Calculated properties

r2SCAN+rVV10 gives rhombohedral ZrCe3K4S8 (space group R-3m) a volume of 26.6 Å³/atom. r2SCAN gives tetragonal Zn4MgCa2Si3 (space group P-4m2) a volume of 18.4 Å³/atom. r2SCAN gives cubic AuNiTa6 (space group Pm-3) a volume of 17.0 Å³/atom. r2SCAN gives Bi2Ti2O7 (space group C2/m) a volume of 14.6 Å³/atom. r2SCAN gives AgCuSnSe4 (space group Imma) a volume of 23.4 Å³/atom. Experiment gives SnKAsS5 (Pbam) a volume of 26.03 Å³/atom (293 K, diffraction). r2SCAN+rVV10 predicts that orthorhombic SnKAsS5 (space group Pbam) has a volume of 26.1 Å³/atom. r2SCAN+rVV10 gives orthorhombic FeCu3Tl2Te4 (space group C222) a volume of 24.9 Å³/atom. r2SCAN predicts that orthorhombic NiSr2H6 (space group Cmce) has a volume of 11.2 Å³/atom. r2SCAN predicts that ZrNi5Si (space group P4/mmm) has a volume of 12.6 Å³/atom. In the lab, Ag7CsS4 (P4/n) shows a volume of 21.84 Å³/atom (diffraction). r2SCAN predicts that tetragonal Ag7CsS4 (space group P4/n) has a volume of 22.2 Å³/atom. r2SCAN gives cubic Be13Tm (space group Fm-3c) a volume of 9.3 Å³/atom. r2SCAN gives orthorhombic In9Cu4Sc11 (space group Cmmm) a volume of 20.5 Å³/atom. r2SCAN gives orthorhombic AlSc2Si2 (space group Immm) a volume of 17.5 Å³/atom. r2SCAN+rVV10 gives Cs2KBiCl6 (space group P21/c) a volume of 34.6 Å³/atom. r2SCAN gives Tb2Ni12P7 (space group P-6) a volume of 12.2 Å³/atom. r2SCAN gives LaPt6B2 (space group P6/mmm) a volume of 16.9 Å³/atom. r2SCAN predicts that NaYCu2P2 (space group P-3m1) has a volume of 17.9 Å³/atom. r2SCAN predicts that orthorhombic Zn2PtMn (space group Pmmn) has a volume of 14.2 Å³/atom. r2SCAN+rVV10 predicts that monoclinic NpCu2Li2Te4 (space group C2/m) has a volume of 25.4 Å³/atom. r2SCAN predicts that La5IrGe2N (space group Cmc21) has a volume of 25.8 Å³/atom. r2SCAN+rVV10 predicts that Tl2SrNpBr8 (space group P2/m) has a volume of 37.9 Å³/atom. r2SCAN+rVV10 gives BaCuNpSe3 (space group P21/m) a volume of 26.5 Å³/atom. r2SCAN gives Sc6AsO12 (space group R-3) a volume of 10.9 Å³/atom. r2SCAN predicts that rhombohedral Sn2Ca (space group R-3m) has a volume of 31.5 Å³/atom. In experiments on HgSrGeSe4 (Ama2), the volume is 27.61 Å³/atom (293 K, diffraction). r2SCAN+rVV10 gives orthorhombic HgSrGeSe4 (space group Ama2) a volume of 27.8 Å³/atom. r2SCAN predicts that tetragonal AuPt3La2Si4 (space group P-4m2) has a volume of 18.6 Å³/atom. r2SCAN+rVV10 gives monoclinic AgCeCl5 (space group C2/c) a volume of 27.7 Å³/atom. r2SCAN gives monoclinic Ti6NSe2 (space group C2/m) a volume of 14.6 Å³/atom. r2SCAN gives tetragonal Pt9NiZr2 (space group P4/mmm) a volume of 15.7 Å³/atom. r2SCAN predicts that tetragonal Pd4W (space group I4/m) has a volume of 14.8 Å³/atom. r2SCAN+rVV10 predicts that monoclinic NpScK2Se4 (space group P2/m) has a volume of 28.0 Å³/atom. r2SCAN gives monoclinic NpPd2Na2S4 (space group C2/m) a volume of 20.5 Å³/atom.